First-principles data

## ordered Cd0.5Zn0.5Se0.5Te0.5 (Pm, no. 6), +2% biaxial strain in the (001) plane, other dimensions held
PBEsol+D3 results
effective mass of electrons: 0.06 m0

## Li2SO4 (Cmcm, no. 63)
MACE-MPA-0 (machine-learned potential) results
atomic volume: 10.3 Å^3/atom
measured: Li2SO4 (P21/c): volume 11.70 Å³/atom (diffraction)

## cubic NbN
PBE+SOC results
density of electronic states g(E) within roughly 0.2 eV on either side of the Fermi level: 0.437 states/eV per atom
mean Fermi speed: 8.849 10⁵ m/s

## SnGeSi4O12 (C2, no. 5), at 2 GPa
GLLB-SC results
calculated energy gap: 6.84 eV

## ScInN2 (P4/mmm)
HSE06 results
calculated E_g (direct): 2.132 eV

## ordered Mg0.5Cd0.5Cl2, two-dimensional (2D) nanosheet, -0.75% biaxial strain in its plane
HSE06@PBE results
CBM depth below vacuum: 3.07 eV

## Cu2WS4 (copper tungsten sulfide) (P-42m, no. 111), -1.5% biaxial strain in the (001) plane
PBE+D3(BJ) results
energy difference ΔE with respect to the unstrained lattice: 3.933 meV atom⁻¹
mean in-plane normal stress in the tension-positive convention: -2.059 GPa

## HfTi2VS8 (hafnium titanium vanadium sulfide) (Pmmm, no. 47)
PBE results
remark: doubtful: the average over energy may be far from the value at the Fermi level itself, and can even change the other way
density of electronic states g(E) within roughly 0.4 eV on either side of the Fermi level: 0.376 states/eV per atom
spin polarisation of the electronic states near the Fermi level: 56.97 %

## GeYGa3Te7 (P3m1)
PET-OMAD-S (machine-learned potential) results
remark: doubtful: it includes the strain energy of another functional's geometry
heat of formation: -0.39 eV atom⁻¹

## intermetallic NaZn2 (Fd-3m, no. 227), at 2.5 GPa
PBE results
remark: doubtful
lowest zone-center optical phonon frequency (negative if imaginary): 94.16 cm-1

## ScBiAl2O6 (R3)
PBE results
heat of formation: -2.62 eV atom⁻¹

## FeTe2 (iron telluride) (P63/mmc, no. 194)
LDA results
remark: doubtful: it includes the strain energy of another functional's geometry
heat of formation: -0.01 eV atom⁻¹
measured: FeTe2 (Pnnm): formation enthalpy -17.2 kcal/mol (298 K)